Compound, Symmetry, Theory, Formation energy from the elements [eV atom⁻¹], observed
tetragonal NiBaS2, P4/nmm, DFT (r2SCAN), -1.44, -
CrB-type YGe, Cmcm, DFT (r2SCAN), -0.98, -
3R-Nb2CS2, -, r²SCAN+rVV10, -1.05, -
orthorhombic vanadium(III) oxyfluoride (VOF), Pmn2_1, r²SCAN+U, -2.84, -
tetragonal Al2TeSe4, I4/m, r²SCAN+rVV10, -0.72, -
orthorhombic SnHgBaS4, Ama2, r²SCAN+rVV10, -1.04, -
trigonal Ce2N2Se, P-3m1, DFT (r2SCAN), -1.90, -
tetragonal ordered HgSn0.5Ge0.5As2, I-4, r²SCAN+rVV10, -0.01, -
Na6(SO4)2ClF, Fm-3m, DFT (r2SCAN), -2.10, -
Rh2P, Fm-3m, DFT (r2SCAN), -0.84, -
hexagonal trilithium phosphide, P6_3/mmc, DFT (r2SCAN), -0.80, -
Ba2YbRuO6, Fm-3m, DFT (r2SCAN), -2.66, -
orthorhombic sodium aluminum hydroxycarbonate (NaAl(CO3)(OH)2), Imma, DFT (r2SCAN), -1.97, "formation enthalpy -1963 kJ/mol (powder, 298 K, HCl solution calorimetry)"
orthorhombic TaY2LaO7, Cmcm, DFT (r2SCAN), -3.72, -
monoclinic GaCuSeS, Cc, DFT (r2SCAN), -0.64, -
rhombohedral BiRbS2, R-3m, r²SCAN+rVV10, -0.93, -
monoclinic Cu3AsSeS3, Cm, DFT (r2SCAN), -0.26, -
gillespite II (FeBaSi4O10), -, r²SCAN+U, -3.00, -
boron carbide (B13C2), -, DFT (r2SCAN), -0.09, -
tetragonal InAuTe2, I-42m, r²SCAN+rVV10, -0.28, -
rhombohedral InCdAsS, R3m, r²SCAN+rVV10, -0.55, -
orthorhombic strontium dibromide (SrBr2), Pnma, r²SCAN+rVV10, -2.41, SrBr2 (P4/n): formation enthalpy -718.1 kJ/mol (quoted from a thermochemical compilation)
CrB-type NbB, Cmcm, DFT (r2SCAN), -0.85, -
Na3VOS3, Cmc21, DFT (r2SCAN), -1.57, -